First-principles data

compound	space group	system	functional	calculated band gap [eV]	measured
In2SbAs	P4/mmm, No. 123	SL with (m, n) = (3, 3)	DFT-HSE06	0.00	InAs0.50Sb0.50 (alloy, zinc blende, F-43m): band gap 0.11 eV (film, 5 K, magneto-infrared transmission)